{"compound": "Al2AsSb", "space_group": "I-42d", "method": "GAM", "calculated widest gap near the Fermi level [eV]": 1.224, "calculated gap between filled and empty levels [eV]": 1.224}
{"compound": "IrO2", "space_group": "P42/mnm", "system": "neutral Ir vacancy, 24-atom cell, Ir-rich", "method": "DFT (PBEsol)", "formation energy [eV]": 3.10}
{"compound": "LiNbOsSn", "space_group": "F-43m", "method": "DFT (PBEsol)", "bulk modulus [GPa]": 180}
{"compound": "PtRhScSn", "space_group": "I-4m2", "system": "(100) surface plane, slab thickness = 8.4 Å", "method": "DFT (PBEsol)", "surface energy [J/m2]": 1.58}
{"compound": "CrMoN5W3", "space_group": "P3m1", "system": "Zr_W (site 2 of 3), 1 out of 12", "method": "HSEsol", "remark": "doubtful: the cells may differ in a second way, such as a distortion that only some of them made, so their differences needn't come from the stated change", "density of states within about 0.4 eV of the Fermi level [states/eV per atom]": 0.433}
{"compound": "Ba3CaO4", "space_group": "Pm-3m", "method": "SevenNet-0 (machine-learned potential)", "volume [Å³/atom]": 20.4}
{"compound": "AlOs", "space_group": "Pm-3m", "system": "(110) surface plane, slab thickness = 6.4 Å", "method": "HSEsol", "remark": "doubtful: it includes the strain energy of another functional's geometry", "surface energy [J/m2]": 2.88}
{"compound": "Y3AgZn2", "space_group": "P4/mmm", "system": "(110) surface, 10.0 Å film", "method": "DFT (PBEsol)", "surface energy [J/m2]": 1.17}
{"compound": "GeSe", "space_group": "Imm2", "method": "HSE06 hybrid DFT", "calculated smallest direct gap [eV]": 1.574, "expt.": "GeSe (orthorhombic layered, Pnma): smallest direct gap = 1.21 eV (300 K, photoreflectance)"}
{"compound": "BrSbSr2", "space_group": "R-3m", "method": "r2SCAN meta-GGA", "hole mass (harmonic mean over directions) [m_e]": 0.545}
{"compound": "CaZn", "space_group": "Pm-3m", "system": "(110) surface, 15.3 Å film", "method": "rev-vdW-DF2", "work function [eV]": 3.26}
{"compound": "HfN4SrZr2", "space_group": "R3m", "system": "Ti_Zr (site 2 of 2), 1 out of 8", "method": "r2SCAN meta-GGA", "substitution energy [eV]": 0.67}
{"compound": "Ni2AuZn", "space_group": "Pmmn", "system": "(100) surface, 8.5 Å film", "method": "DFT (PBEsol)", "remark": "doubtful: the cells may differ in a second way, such as a distortion that only some of them made, so their differences needn't come from the stated change", "density of states within about 0.2 eV of the Fermi level [states/eV per atom]": 1.062}
{"compound": "BiGeTe3", "space_group": "P-31m", "system": "free-standing 2D crystal, thickness of 2 layers", "method": "rVV10", "ionization potential [eV]": 5.19}
{"compound": "CuNi2Ti", "space_group": "Pmmn", "method": "HSE06 hybrid DFT", "calculated band gap [eV]": 0.00}
{"compound": "AlO6SbZn2", "space_group": "R3", "method": "DFT (PBEsol)", "shear modulus (Hill average) [GPa]": 96.33, "Young's modulus (Hill average) [GPa]": 249.4, "elastic constant C11 [GPa]": 368.1, "elastic constant C12 [GPa]": 159.0, "elastic constant C13 [GPa]": 124.0, "elastic constant C33 [GPa]": 292.6}
{"compound": "La6S2SeTe3", "space_group": "C2/m", "system": "(010) surface plane, slab thickness = 6.4 Å", "method": "DFT (PBEsol)", "work function [eV]": 2.60}
{"compound": "antifluorite dimagnesium carbide", "system": "Ag_Mg, 1 out of 16", "method": "mBJ", "calculated widest gap near the Fermi level [eV]": 1.683, "calculated gap between filled and empty levels [eV]": 0.000}
{"compound": "Pd3Se4Tl2", "space_group": "Fmmm", "system": "Mg_Tl, 1 out of 8", "method": "r2SCAN meta-GGA", "remark": "doubtful: two programs disagree under PBEsol", "lattice constant b [Å]": 11.19, "lattice constant c [Å]": 12.78}
{"compound": "AgRhTi4", "system": "(110)-oriented film, approximately 8 Å thick, with Au on the outermost Rh sites", "method": "HSE06 hybrid DFT", "magnetic moment [μB/atom]": 0.33}
{"compound": "Pb7S3Se4", "space_group": "C2/m", "method": "PET-OMAD-S (machine-learned potential)", "formation energy [eV/atom]": -0.53}
{"compound": "Sn2Si4C3Ge3", "space_group": "P1", "system": "neutral C vacancy (next to 3 Si), 24-atom cell", "method": "r2SCAN meta-GGA", "density of states within about 0.4 eV of the Fermi level [states/eV per atom]": 0.181}
{"compound": "Cr4SnS8", "space_group": "F-43m", "method": "MACE-MPA-0 (machine-learned potential)", "formation energy [eV/atom]": -0.61}
{"compound": "gallium(I) tetrachloroaluminate", "space_group": "P2_1/c", "system": "(001) surface plane, slab thickness = 14.1 Å", "method": "r2SCAN meta-GGA", "surface energy [J/m2]": 0.05}